crystal	symmetry	functional	enthalpy of formation [eV per atom]	lab value
LiBC (lithium borocarbide)	F4̄3m	HSE06 hybrid DFT	0.19	-
YAsS	P2₁/m	r2SCAN meta-GGA	-1.79	-
Pd₂IBrCl₂	Pc	r2SCAN meta-GGA	-0.49	-
D0a NbNi₃	-	r2SCAN meta-GGA	-0.28	formation enthalpy = -130 kJ/mol (give or take 0.049, by calorimetry)